Calculated properties

α-LiAlO2 in #166, (0001) plane strained biaxially by +1%, remaining dimensions unchanged by rigid-ion Morse (force field) (remark: without LO-TO splitting) -> top zone-centre optical mode 832 1/cm
GaY2BSb4 in #6 by PET-MAD-S 1.6 (machine-learned potential) (remark: without LO-TO splitting) -> top zone-centre optical mode 526 1/cm
Rb2CaH2Cl2 in P4/mmm by WC (remark: doubtful) -> harmonic mean of the directional hole effective masses 1.943 m0
LaMnFe in #74 by PBE -> total magnetic moment per atom 1.35 Bohr magnetons per atom
MnCoNi6 in #123, biaxial ε∥ = -1.6%, (001) plane by AM05 (remark: doubtful: it includes the strain energy of another functional's geometry) -> ΔE vs. the undeformed cell 3.290 meV/atom
Ge2MoCrTe6, nanosheet, in-plane uniaxial ε = +1%, ⊥ shortest lattice translation by PBE -> average nearest-neighbor distance ⟨dNN⟩ 2.624 Å, geometric thickness (center to center of the outermost atoms) 3.468 Å, shortest Cr–neighbor distance in the first coordination shell 2.782 Å, longest Cr–X distance (X = first-shell neighbor) 2.790 Å, resulting in-plane strain in the transverse direction -0.237 %
Ag2PtH4 in I4/mmm by PBEsol -> volume per atom 10.5 Å³/atom
MnFePtNi5 in #71 by LDA (remark: doubtful: it includes the strain energy of another functional's geometry) -> total-energy difference E − E(ordered Amm2) 0.315 meV/atom
V2NiGaN in #123 by r2SCAN -> calculated band gap 0.00 eV
NaSr2OsS6 in #225 by PBEsol -> volume per atom 22.0 Å³/atom
ZnGeN2 in #160 by PET-MAD-S 1.6+D3(BJ) (machine-learned potential) -> elastic stiffness c44 79.08 GPa, Voigt-Reuss-Hill Poisson ratio ν_VRH 0.271, polycrystalline longitudinal sound velocity 6.862 km/s, shear sound speed (polycrystalline) 3.848 km/s, θD from the mean sound velocity 566.7 K
ZrTaSi2 in Pmm2 by PET-MAD-S 1.6 (machine-learned potential) (remark: doubtful: it relaxed to a cell whose proportions differ from the given one's by over 8%) -> formation energy -0.39 eV/atom
AlInGa2P3As in Imm2 by GFN1-xTB (tight binding) -> volume per atom 23.0 Å³/atom
LaLuAl2O6 in #123 by r2SCAN -> formation energy -3.57 eV/atom
ordered Mg0.2Zn0.8O in #119, biaxial ε∥ = +2%, (110) plane by PBEsol -> calculated band gap 0.89 eV [observed: Mg0.2Zn0.8O (wurtzite, P63mc): band gap = 3.58 eV (film, 300 K, UV-Vis transmittance and reflectance)]
HfV3Si8 in #38, constrained to the HfTi3Si8 lattice by r2SCAN -> electronic density of states near the Fermi level (within about 0.4 eV) 0.507 states/eV per atom
PbZrO3 in I4/m by PBEsol -> volume per atom 17.0 Å³/atom [observed: PbZrO3 (Pbam): volume = 14.25 Å³/atom (300 K, diffraction)]
GaAlP2 in P3m1, at 5 GPa by LDA -> lattice parameter along the a axis 3.748 Å, c 6.183 Å, density ρ 3.503 g/cc, average nearest-neighbor distance ⟨dNN⟩ 2.300 Å, shortest Al–neighbor distance in the first coordination shell 2.300 Å, longest Al–X distance (X = first-shell neighbor) 2.318 Å
ScAu2FeO4 in C2/m, -0.5% biaxial strain in the (001) plane by vdW-DF-cx -> largest local spin magnetic moment μ_spin 3.832 μB
Ga4TeSeS2 in Cm by r2SCAN -> volume per atom 24.3 Å³/atom
Mn2Pt3Ni3 in #99 by PBE -> electronic density of states near the Fermi level (within about 0.2 eV) 0.927 states/eV per atom, spin polarisation of the electronic states near the Fermi level 12.01 %, largest local spin magnetic moment μ_spin 3.634 μB
ilmenite-type ZnGeO3 in #148 by PET-OMat-S (machine-learned potential) -> volume per atom 10.3 Å³/atom
KAg2BN2 in #139 by PET-OMat-S (machine-learned potential) -> volume per atom 15.5 Å³/atom
SrC2N2S2 in #15, biaxial ε∥ = -1%, (001) plane by r2SCAN -> lattice parameter along the a axis 9.917 Å, length of lattice vector b 6.543 Å, c 8.169 Å, density ρ 2.554 g/cc, average nearest-neighbor distance ⟨dNN⟩ 1.520 Å, shortest S–neighbor distance in the first coordination shell 1.617 Å [observed: SrC2N2S2 (C2/c): a = 9.855, b = 6.629, c = 8.196 Å (diffraction, on the paper's own axes)]
NbP in #187 by r2SCAN (remark: doubtful: it includes the strain energy of another functional's geometry) -> total energy with respect to the I41md structure 7.95 meV/atom
fcc Ni by AM05 -> total magnetic moment per atom 0.58 Bohr magnetons per atom [observed: saturation moment per atom = 0.61 μB (fcc)]
YBi2O4Cl in P4/mmm by PBEsol -> harmonic mean of the directional hole effective masses 0.916 m0, VRH shear modulus G 39.82 GPa, E_Hill 102.0 GPa, elastic stiffness c11 177.4 GPa, elastic stiffness c12 96.11 GPa
FeCo3PtNi3 in #115 by MACE-MPA-0 (machine-learned potential) -> wavenumber of the lowest-lying optical phonon at the Brillouin zone centre (negative if imaginary) 117.2 1/cm
SrAl2PbO6 in #123, at 2 GPa by LDA -> volume per atom 10.3 Å³/atom
half-Heusler ThNiSn by r2SCAN -> volume per atom 23.5 Å³/atom [observed: volume = 23.31 Å³/atom (diffraction)]
Ge2BiSbS5 in Cm, -0.5% uniaxial strain along [001] by PBEsol -> ΔE vs. the undeformed cell 0.198 meV/atom, uniaxial tensile stress (negative in compression) -0.443 GPa
VN in Fm-3m by r2SCAN -> formation energy -1.16 eV/atom [observed: formation enthalpy = -217.2 kJ/mol (298 K)]